First-principles data

Formula  Space group  Case  Functional  Remark  Result  observed
1T-TiSe₂  P3̄m1  -  PET-OMat-S (machine-learned potential)  doubtful: it includes the strain energy of another functional's geometry  heat of formation -1.10 eV per atom  -
IrO2  Pa-3  (001) surface, 7.3 Å film  revPBE  -  WF 5.32 eV  -
Hf2ZrSe3Te3  P3m1  Sn substituting for Hf (site 2 of 2), 1 in 8  DFT-LDA  -  DOS within ~0.4 eV of E_F 0.256 states/eV per atom  -
Cu₃BrI₂  Imm2  (1 0 0)-oriented surface, slab thickness = 4.2 Å  PW91  -  CBM depth below vacuum 2.33 eV  -
V₂CSi  R3̄m  (112̄0)-oriented surface, slab thickness = 8.6 Å  GGA-PBEsol  -  WF 4.10 eV  -
Ag₂CuAl  I4̄m2  (1 0 0)-oriented surface, slab thickness = 5.7 Å  GGA-PBEsol  -  average nearest-neighbor distance 2.700 Å; film thickness measured between the outermost atomic centers 3.913 Å; shortest nearest-neighbor distance 2.638 Å  -
ZnGeN2  P21/c  (010) surface, 12.7 Å film  GGA-PBEsol  -  surface energy per unit area 1.41 J/m²  -
Co  -  (0001)-oriented film, with a thickness of about 10 Å  GGA-PBE  -  magnetic moment per atom 1.65 μB/atom  -
AgCuIn4  I422  (100) surface, 13.5 Å film  PBE+D3(BJ)  -  WF 3.97 eV  -
HfGeO₄  Cmmm  (1 0 0)-oriented surface, slab thickness = 13.1 Å  optB88-vdW  -  CBM depth below vacuum 7.19 eV  -
B2 ThAs  -  -  PET-MAD-S 1.6 (machine-learned potential)  -  polycrystalline longitudinal sound velocity 3.120 km/s; polycrystalline shear wave velocity 1.169 km/s; Debye temperature derived from elastic moduli 136.8 K  -
W₂MoS₄Se₂  -  Sb_Se center (next to 2 Mo and 1 W) in a sheet, 1-in-6 replacement  GFN1-xTB (tight binding)  -  calculated largest spacing between adjacent energy levels near the Fermi level 1.219 eV; calculated energy gap between occupied and unoccupied states 0.000 eV  -
Al₂NP  R3m  (112̄0)-oriented surface, slab thickness = 6.9 Å  HSE  -  CBM depth below vacuum 3.59 eV  -
Sn₃Ge₃Si₄  R3m  P_Si center (site 1 of 4), 25% P substitution  GGA-PBEsol  -  unit-cell parameter a 4.168 Å; c-axis lattice parameter 49.71 Å; mean dopant-site bond length (CN = 4) 2.492 Å; relative change in mean atomic volume 0.035 %  -
YNbB4  Pmmm  neutral Nb vacancy, 24-atom cell, from the pure elements  DFT-LDA  doubtful: it includes the strain energy of another functional's geometry  defect formation energy 5.55 eV  -
TiTaSi₄  C2/m  (1 1 0)-oriented surface, slab thickness = 3.4 Å  r²SCAN  -  WF 3.82 eV  -
stannite Cu₂HgSnSe₄  -  neutral Sn_Se center, 32-atom supercell, elemental reference states  MACE-MPA-0 (machine-learned potential)  -  defect formation energy 1.11 eV  -
CoSi₂  -  (111)-oriented film, with a thickness of about 12 Å  WC  -  DOS within ~0.2 eV of E_F 0.535 states/eV per atom  -
KRbSn₂O₃  R3̄m  -  GGA-PBE  -  C33 33.23 GPa; C44 13.21 GPa; maximum zone-centre phonon frequency ω_max of the modelled cell 656.9 cm-1; ν_VRH 0.182; polycrystalline longitudinal sound velocity 3.467 km/s; polycrystalline shear wave velocity 2.162 km/s  -
SrCaTi2O6  I-42m  (100) surface, 8.1 Å film  GGA-PBE  -  IP 6.26 eV  -
GeSi2O6  C2  neutral Ge-on-Si antisite, 36-atom cell, from the pure elements  r²SCAN+rVV10  doubtful: it includes the strain energy of another functional's geometry  defect formation energy 3.78 eV  -
InGaSSe  P3m1  two-dimensional structure, 2 layers thick  DFT-LDA  -  calculated lowest direct bandgap 1.045 eV  -
ZrTiN₂  P4/mmm  (1 1 0)-oriented surface, slab thickness = 8.9 Å  r²SCAN  -  DOS within ~0.2 eV of E_F 0.485 states/eV per atom  -
MoW₂N₃  R32  C_N center, 1-in-12 replacement  GGA-PBE  -  substitution energy -0.52 eV  -
Ag2InGaSe4  I-4  (100) surface, 6.0 Å film  PBE+D3  doubtful: it includes the strain energy of another functional's geometry  surface energy per unit area 0.77 J/m²  -
HfZrO₄  P4̄2₁m  (0 0 1)-oriented surface, slab thickness = 12.9 Å  GGA-PBEsol  -  surface energy per unit area 1.77 J/m²  -
TiNbC₂  R3̄m  neutral Nb_Ti center, 28-atom supercell  GGA-PBE  -  DOS within ~0.4 eV of E_F 0.327 states/eV per atom  -
WTiO₄  Cmmm  (0 1 0)-oriented surface, slab thickness = 13.9 Å  DFT-LDA  -  WF 5.25 eV  -
In₂PAs  R3m  (112̄0)-oriented surface, slab thickness = 4.2 Å  PBE+D3(BJ)  doubtful: it includes the strain energy of another functional's geometry  surface energy per unit area 0.63 J/m²  -
BAl₃P₂As₂  P3m1  Si_B center, 1-in-4 replacement  TPSS  -  calculated largest spacing between adjacent energy levels near the Fermi level 0.475 eV; calculated energy gap between occupied and unoccupied states 0.000 eV  -
GaBAs2  P-4m2  -  PBE0@PBE  -  calculated band-gap energy 1.68 eV  -
rock-salt CsCl  Fm-3m  (110) surface, 9.8 Å film  HSE  -  calculated lowest direct bandgap 5.422 eV  bulk CsCl (Pm-3m): band gap = 8.3 eV